Simulation summary

compound, symmetry, system, method, remark, result, measured
YFeCd₅, P4/mmm, -, r2SCAN, not the ground state, net magnetization 0.00 μ_B/atom, -
VPtS₃Se, P3m1, ferromagnetic, r2SCAN, -, net magnetization 0.17 μ_B/atom, -
Zn₇S₃Se₄, Imm2, -, r2SCAN, -, CBM effective mass 0.15 m0, -
C₂₉H₂₃OP, Cc, -, PET-OMAD-S+D3(BJ) (machine-learned potential), doubtful: the cell isn't fully relaxed, V/N 9.7 Å^3/atom, "volume 10.57 Å³/atom (273 K, diffraction)"
Hf3ZrFe4, P4/mmm, -, SevenNet-0 (machine-learned potential), -, V/N 15.8 Å^3/atom, -
Sc₃O₄Br, P4/mmm, -, HSE06, doubtful: the cell is unstable against strain in DFT, elastic modulus C11 235.0 GPa; elastic modulus C12 92.50 GPa; elastic modulus C13 15.47 GPa; elastic modulus C33 106.2 GPa; elastic modulus C44 -18.04 GPa, -
Co₂AuAl₄, Imm2, -, r2SCAN, -, DOS near E_F (about ±0.2 eV) 0.453 states/eV per atom; G_VRH 53.66 GPa; aggregate Young's modulus Y (VRH) 143.5 GPa; ν_H 0.337; longitudinal wave velocity of the polycrystalline aggregate 5.428 km s⁻¹; polycrystalline transverse sound velocity 2.690 km s⁻¹, -
C₂N₂O₆S₂, C2/c, -, PET-OMat-S+D3(BJ) (machine-learned potential), -, V/N 13.3 Å^3/atom, -
delafossite copper gallium oxide, R3̄m, +2.25% shear deformation between [11̄00] and [0001], PBEsol, -, computed E_gap 0.93 eV, "unstrained CuGaO2 (R-3m): band gap 2.55 eV (powder, optical absorption)"
Si₂HCl₅, P2₁/c, -, HSE06+D3(BJ), -, CBM effective mass 2.00 m0, -
Ba2PbTe3, P-3m1, +1% biaxial strain in the (0001) plane, TPSS, -, directional harmonic mean hole mass ⟨1/m_h*⟩⁻¹ 0.610 m0, -
Zr₈In₄Al₃Ga, I4/mmm, -, vdW-DF3-opt2, -, DOS near E_F (about ±0.4 eV) 0.642 states/eV per atom, -
ScNbRuIn, P4mm, -, BEEF-vdW, -, DOS near E_F (about ±0.2 eV) 0.804 states/eV per atom; average Fermi velocity 2.423 10⁵ m/s, -
hafnium germanate, Pc, -, PBEsol, -, V/N 10.4 Å^3/atom, HfGeO4 (I41/a): volume 10.34 Å³/atom (diffraction)
CuPt₃Au₃In₃, P3m1, -, AM05, doubtful: it includes the strain energy of another functional's geometry, formation energy -0.13 eV/atom, -
Ag₂GeSiTe₄, Aem2, -, PBEsol, doubtful: the gap is so narrow that the bands may be crossed or inverted, computed E_gap 0.08 eV, -
Pt5Ge, Cmmm, -, r2SCAN, doubtful: it includes the strain energy of another functional's geometry, formation energy -0.12 eV/atom, -
Fe2PtAu3Ir2, Pmmm, +1.6% biaxial strain in the (010) plane, PBEsol, -, net magnetization 1.04 μ_B/atom, -
Sn4Zn2S3Se3, C2/m, at 4.5 GPa, r2SCAN, -, V/N 21.6 Å^3/atom, -
TaCo, Pm3̄m, under biaxial strain of -2% in the (001) plane, HSE06, not the ground state, DOS near E_F (about ±0.2 eV) 0.208 states/eV per atom; spin polarization around the Fermi energy 25.82 %; largest local magnetic moment (spin contribution) 1.860 μ_B, -
lanthanum yttrium oxide, R3̄, under biaxial strain of +0.75% in the (112̄0) plane, PBEsol, -, V/N 15.8 Å^3/atom, -
LaCrC₂, Amm2, under an applied pressure of 8 GPa, PBEsol, -, longest C–neighbour distance in the first coordination sphere 1.437 angstrom; dilatation ΔV/V -5.082 %, -
Co₄SSe₂Te, C222, -, PET-OMat-S (machine-learned potential), -, V/N 17.4 Å^3/atom, -
SbInF6, R-3, "-2.25% biaxial strain in the (0001) plane, other dimensions held", HSE06, doubtful: it relaxed to a cell whose proportions differ from the given one's by over 8%, computed lowest direct bandgap 4.811 eV; directional harmonic mean hole mass ⟨1/m_h*⟩⁻¹ 1.245 m0; total energy per atom referenced to zero strain 3.017 meV per atom; direction-averaged in-plane stress σ_ip (positive for tension) -0.375 GPa, -
Sr₂ZrPdO₆, Fm3̄m, -, r2SCAN, doubtful: two programs disagree under PBEsol, directional harmonic mean hole mass ⟨1/m_h*⟩⁻¹ 2.102 m0, -
Ga2InB2As5, Imm2, -, MACE-MPA-0 (machine-learned potential), -, formation energy 0.01 eV/atom, -
MgCu₂TiTe₄, Amm2, -, CHGNet 0.3.0 (machine-learned potential), -, ΔE relative to the I4̄2m configuration 21.92 meV per atom, -
Bi₂Sn₃P₆, R3m, -, MACE-MPA-0 (machine-learned potential), without LO-TO splitting, highest phonon wavenumber at q = 0 (without LO–TO splitting) 245 1/cm, -
Nb₆Au₇, R3̄m, -, HSE03, -, computed E_gap 0.00 eV, -
In₂PbFeCl₆, R3̄, "uniaxial [112̄0] strain of -2.4%, laterally clamped", AM05, -, net magnetization 0.40 μ_B/atom, -
GaSeF, C2/m, -, HSE06+D3(BJ), doubtful: it includes the strain energy of another functional's geometry, formation energy -1.50 eV/atom, -
β-iron monoboride, -, -, r2SCAN, -, V/N 8.1 Å^3/atom, "volume 8.23 Å³/atom (300 K, diffraction)"